NiPtGeSi (Pm, monoclinic), under biaxial strain of +3% in the (100) plane | PET-OMat-S (machine-learned potential) | V/N: 14.9 A^3/atom
anatase titanium(IV) oxide (I41/amd, tetragonal), [001] axis strained uniaxially by -2.4% | rev-vdW-DF2 | V/N: 11.4 A^3/atom [experimental value: unstrained TiO2 (I41/amd): volume 11.17 Å³/atom (diffraction)]
LiNa2ClBr2 (P3m1, trigonal) | PET-OMat-S (machine-learned potential) | V/N: 23.8 A^3/atom
In2NBr (R3m), at 4 GPa | MACE-MPA-0 (machine-learned potential) | V/N: 22.9 A^3/atom
Zn2CdMg2Te5 (Imm2, orthorhombic), under biaxial strain of -1.5% in the (010) plane | r²SCAN | V/N: 31.3 A^3/atom
NbTaC (P3m1, trigonal) | r²SCAN | V/N: 14.0 A^3/atom
In4AuCo7 (P2/m, monoclinic) | GGA-PBEsol | V/N: 13.8 A^3/atom
AgCu3Br4 (P-43m, cubic) | LDA | V/N: 22.8 A^3/atom